DFT results

| formula | symmetry | experimental value | method | atomic volume [Å3/atom] |
|---|---|---|---|---|
| LuThAl<sub>6</sub> intermetallic | P-6m2, No. 187 | - | r2SCAN meta-GGA | 20 |
| hexagonal WO3 | P6/mmm | volume = 14.99 Å³/atom (diffraction) | r2SCAN+rVV10 | 15 |
| diamond cubic Sn | - | volume = 34.19 Å³/atom (diffraction) | PET-OMAD-S (machine-learned potential) | 35 |
| Ge<sub>2</sub>STe | Cm, No. 8 | - | SevenNet-l3i5 (machine-learned potential) | 25 |
| FePd<sub>3</sub> intermetallic | Pmmm, No. 47 | - | SevenNet-l3i5 (machine-learned potential) | 14 |
| zinc-blende GaSb | F-43m | - | DFT-LDA | 28 |
| Cs<sub>2</sub>ClBr | P4/mmm, No. 123 | - | DFT (PBE) | 47 |
| SnSiO<sub>4</sub> | I4<sub>1</sub>/amd, No. 141 | - | MACE-MPA-0+D3(BJ) (machine-learned potential) | 11 |
| Sc2Ta2GaAs | F222 | - | r2SCAN meta-GGA | 18 |
| Ge<sub>3</sub>Si<sub>11</sub>C<sub>2</sub> | Cm, No. 8 | - | DFT (PBEsol) | 18 |
| ilmenite-type SnMgO<sub>3</sub> | R-3, No. 148 | - | DFT (PBEsol) | 11 |
| SnHfO<sub>3</sub> (tin hafnium oxide) | R-3, No. 148 | - | r2SCAN+rVV10 | 17 |
| chalcopyrite GaAgS<sub>2</sub> | I-42d, No. 122 | volume = 21.15 Å³/atom (diffraction) | DFT (PBE) | 22 |
| NbS<sub>2</sub> (niobium sulfide) | I4<sub>1</sub>/amd, No. 141 | - | PET-MAD-S 1.6 (machine-learned potential) | 19 |
| Cs<sub>2</sub>SnPbI<sub>6</sub> (cesium tin lead iodide) | P4/mmm, No. 123 | - | optB88-vdW | 51 |
| TaTiV<sub>2</sub>Si<sub>8</sub> (tantalum titanium vanadium silicide) | C222, No. 21 | - | r2SCAN meta-GGA | 13 |
| Sc<sub>2</sub>Ge<sub>2</sub>S<sub>5</sub> | P-3m1, No. 164 | - | vdW-DF-cx | 21 |
| L10 NiPt | - | - | MEAM (force field) | 13 |
| Sn<sub>2</sub>Nb<sub>2</sub>S<sub>5</sub>Se<sub>3</sub> | Cm, No. 8 | - | r2SCAN+rVV10 | 24 |
| Hf<sub>4</sub>Si<sub>3</sub>GeO<sub>16</sub> | P-43m, No. 215 | - | MACE-MPA-0+D3(BJ) (machine-learned potential) | 24 |
| 4H-Ge | P6<sub>3</sub>/mmc, No. 194 | Ge (Fd-3m): volume = 22.63 Å³/atom (diffraction) | r2SCAN+D3(BJ) | 23 |
| V<sub>3</sub>Cr intermetallic | Fm-3m, No. 225 | - | BLYP | 13 |
| Pb3SnGe2P6 | P31m | - | DFT-LDA | 27 |
| IrMn | P4/mmm | volume = 13.53 Å³/atom (diffraction) | DFT-LDA | 12 |